First-principles data

crystal; space group; system; functional; result; measured
Ge2SnS2Te; P-3m1; -; r2SCANh; calculated direct band gap 0.341 eV; -
lead cadmium sulfide PbCd3S4; Pm; -; B3LYP; "calculated direct band gap 2.879 eV; median photon energy hν for optical transitions 6.352 eV"; -
magnesium mercury cadmium selenide MgHgCdSe3; P3m1; -; PBE0@PBE; calculated direct band gap 1.736 eV; -
BaSeP2O8; C2/m; (001) biaxial strain, ε = -4.5%; DD-r2SCANH; calculated direct band gap 5.126 eV; -
C4H5N3O2; P1; at 3 GPa; HSE12; calculated direct band gap 3.413 eV; -
lead zirconium titanium oxide Pb3ZrTi2O9; Cm; -; PBEsol; calculated direct band gap 2.497 eV; -
LiLa2NbO6; P21/c; -2.4% biaxial strain in the (001) plane; HSE06; "calculated direct band gap 5.278 eV; ΔE vs. the undeformed cell 8.241 meV atom⁻¹; average in-plane stress (tensile positive) -4.191 GPa"; -
Sb2O3; P6_3mc; under an applied pressure of 4 GPa; SOGGA11-X; calculated direct band gap 3.166 eV; Sb2O3 (Pccn): optical gap = 3.32 eV (taking the transition as direct, at an unstated temperature, by diffuse reflectance, on a powder)
CN6O; Pnma; -; r2SCAN+D3(BJ); calculated direct band gap 3.962 eV; -
Bi2TeO6; Cmce; -; GAM; calculated direct band gap 1.492 eV; -
thiourea (CH4N2S); Pnma; under an applied pressure of 8 GPa; HSE06+D3; calculated direct band gap 4.119 eV; -
potassium indium iodide KIn3I4; Cmmm; -; HSE06; calculated direct band gap 2.091 eV; -